DFT results

We ran GFN1-xTB (tight binding) on GeSi3 [I-42d] (-1.5% uniaxial strain along [100]) and found that its energy relative to the unstrained cell is 1.325 meV/atom and its uniaxial stress, positive in tension is -1.234 GPa. When tetragonal SrPdCl4 [I4/mcm] is calculated with DFT-PBEsol, the bulk modulus is 40 GPa. As measured, NbSe2Br2 (P-1) has a volume of 26.08 Å³/atom (diffraction). When triclinic NbSe2Br2 [P-1] is calculated with rVV10, the volume is 26.6 Å³ per atom. When tetragonal KNa2SbO4 [I-42m] is calculated with DFT-PBEsol, the lowest optical phonon at the zone centre (negative if imaginary) is 100.8 cm⁻¹, the mean electronic relative permittivity is 2.874, the long-wavelength refractive index (mean over directions) is 1.695 and the birefringence (extraordinary less ordinary index) is 0.016. When orthorhombic YSc2InN4 [Pmm2] is calculated with SevenNet-0 (machine-learned potential), the energy of formation is -1.34 eV per atom. We ran vdW-DF2 on rhombohedral Al2B3N5 [R3m] (pressurized to 5 GPa) and found that its volume is 8.0 Å³ per atom. We ran DFT-PBEsol on cubic Ti2MoGa [Fm-3m] (remark: without LO-TO splitting) and found that its top optical phonon is 259 cm⁻¹. When Ga4PAs2Sb [P-4m2] is calculated with optB88-vdW, the volume is 24.4 Å³ per atom. We ran GFN1-xTB (tight binding) on trigonal GeSi11 [P3m1] and found that its computed smallest direct gap is 0.910 eV. When Rh3Pt [Pm-3m] is calculated with HISS (remark: doubtful: it includes the strain energy of another functional's geometry), the energy relative to the I4/mmm structure is -4.01 meV/atom. When chalcopyrite AgGaS2 ((001) plane strained biaxially by -4.5%, remaining dimensions unchanged) is calculated with MS0, the energy relative to the unstrained cell is 44.24 meV/atom and the mean in-plane stress, positive in tension is -7.979 GPa. We ran DFT-r2SCAN on trigonal SrGaPO [P3m1] (constrained to the BaGaPO lattice) and found that its mean distance to the nearest neighbour is 2.192 Å and its mean distance from the Sr site to its 3 nearest neighbours is 2.495 Å.